Calculated properties

- Y3NbO7 in Pnma, no. 62, fixed La3NbO7 cell: DFT (r2SCAN) wavenumber of the lowest-lying optical phonon at the Brillouin zone centre (negative if imaginary) -72.99 cm⁻¹, average high-frequency dielectric constant 4.251, directionally averaged long-wavelength refractive index 2.062
- AgAlS2 in Pna21, +1.5% uniaxial strain along [001]: HSE12s calculated min. direct gap 3.417 eV, E(ε) − E(0) 1.309 meV/atom, σ (uniaxial, tension positive) 1.322 GPa; vs measured: unstrained AgAlS2 (chalcopyrite, I-42d): band gap = 3.13 eV
- Fe3GaAl2 in P4/mmm: MS-PBEl (remark: doubtful: it includes the strain energy of another functional's geometry) ΔEf -0.21 eV per atom
- SbAs3Te6 in P21/m, no. 11: PET-MAD-S 1.6 (machine-learned potential) compression modulus 14 GPa
- potassium hexaiodotellurate in R-3, no. 148: rVV10 elastic stiffness coefficient c33 20.70 GPa, elastic stiffness coefficient c44 6.19 GPa, Poisson's ratio (Voigt–Reuss–Hill average) 0.387
- AuAgNi2In in R3m, no. 160: PBEsol+DMFT largest persistent d-electron local moment in the paramagnet 0.550 μB, maximum short-time (τ = 0) d-shell moment 1.019 μB, effective mass enhancement 2.431
- Cd6S2SeTe3 in Cm, +1% biaxial strain in the (001) plane: AM05 cell volume per atom 30.8 Å3/atom
- orthorhombic yttrium chromite, +1.6% uniaxial deformation along [100], cell otherwise fixed: hybrid DFT (HSE06) (remark: not the ground state) maximum site-projected spin moment 2.847 μB; vs measured: unstrained YCrO3 (orthorhombic perovskite, Pnma): ordered moment = 2.45 μB (for Cr, 12 K, neutron powder diffraction)